According to DFT-PBEsol, dhcp Al (space group P63/mmc) has a volume per atom of 16.3 Å³ per atom. Experiment gives Al (Fm-3m) a volume of 16.41 Å³/atom (diffraction).
At the DFT (LDA) level, HfSnSO (space group P3m1, trigonal) shows a volume per atom of 17.5 Å³ per atom.
According to DFT-PBEsol, RhBi2 (space group P21/c) (-1.5% biaxial strain in the (001) plane) has a volume per atom of 23.8 Å³ per atom. When unstrained RhBi2 (P21/c) is measured, the volume is 24.14 Å³/atom (diffraction).
At the DFT-PBE level, Ag₃CuCl₂Br₂ (space group R-3m, rhombohedral) (at 3 GPa) shows a volume per atom of 20.8 Å³ per atom.
At the DFT-PBEsol level, CdZn₄Se₅ (space group I-4m2, tetragonal) (-2% biaxial strain in the (100) plane) shows a volume per atom of 23.0 Å³ per atom.
According to DFT-PBE, Fe₅CdO₈ (space group F-43m, cubic) (at 3 GPa) has a volume per atom of 11.3 Å³ per atom.
At the PET-OMat-S (machine-learned potential) level, Cu₃Al₅ (space group Pmm2, orthorhombic) (-1.5% uniaxial strain along [001]) shows a volume per atom of 14.3 Å³ per atom.
At the PBE+D3(BJ) level, KAgH2S2 (space group P-4m2) (at 8 GPa) shows a volume per atom of 14.8 Å³ per atom.
At the DFT-PBE level, GeC3 (space group P-4m2) shows a volume per atom of 8.7 Å³ per atom.
At the DFT-r2SCAN level, MnB₄ (space group Immm, orthorhombic) (spins ferromagnetic) shows a volume per atom of 7.3 Å³ per atom. Experiment gives MnB4 (C2/m) a volume of 7.33 Å³/atom (diffraction).
At the DFT (LDA) level, ZrTaTe4 (space group P-3m1) (+0.75% uniaxial strain along [11-20]) shows a volume per atom of 26.0 Å³ per atom.
According to PET-MAD-S 1.6 (machine-learned potential), Ba2CaWS6 (space group I4/m) (-3% biaxial strain in the (001) plane) has a volume per atom of 24.2 Å³ per atom.
At the RPBE level, ScTaO4 (space group P-4m2) shows a volume per atom of 11.2 Å³ per atom.
At the DFT-PBE level, InAl3N4 (space group P3m1) shows a volume per atom of 11.9 Å³ per atom.
At the vdW-DF level, Cu₄ClI₃ (space group Cm, monoclinic) (at 2 GPa) shows a volume per atom of 27.8 Å³ per atom.
According to DFT-PBE, polar orthorhombic ZrO₂ (-3.6% biaxial strain in the (100) plane) has a volume per atom of 11.0 Å³ per atom. In experiments on unstrained ZrO2 (Pca21), the volume is 11.28 Å³/atom (diffraction).
According to DFT-PBE, NbVMoSi₆ (space group P2, monoclinic) has a volume per atom of 13.7 Å³ per atom.
According to DFT (LDA), 4H-Ge (space group P63/mmc) has a volume per atom of 21.8 Å³ per atom. Experiment gives Ge (Fd-3m) a volume of 22.63 Å³/atom (diffraction).
At the rVV10 level, AlCu (space group R-3m, rhombohedral) (-1.2% uniaxial strain along [0001]) shows a volume per atom of 13.8 Å³ per atom. Measurements on unstrained AlCu (C2/m) find a volume of 14.03 Å³/atom (diffraction).
According to MACE-MPA-0 (machine-learned potential), CoIrSi₄ (space group P4/mmm, tetragonal) has a volume per atom of 14.2 Å³ per atom.
According to GFN1-xTB (tight binding), Ga2Al2NAs3 (space group Cm) has a volume per atom of 19.8 Å³ per atom.
According to DFT-PBE, orthorhombic PtSi (space group Pnma) (+2.4% biaxial strain in the (001) plane) has a volume per atom of 15.8 Å³ per atom. In experiments on unstrained PtSi (Pnma), the volume is 14.95 Å³/atom (diffraction).
According to WC, HfMoCN (space group P3m1, trigonal) has a volume per atom of 10.8 Å³ per atom.
According to DFT-PBEsol, IrPt₂Ni₅Si₈ (space group Pm, monoclinic) (+1.2% biaxial strain in the (001) plane) has a volume per atom of 13.1 Å³ per atom.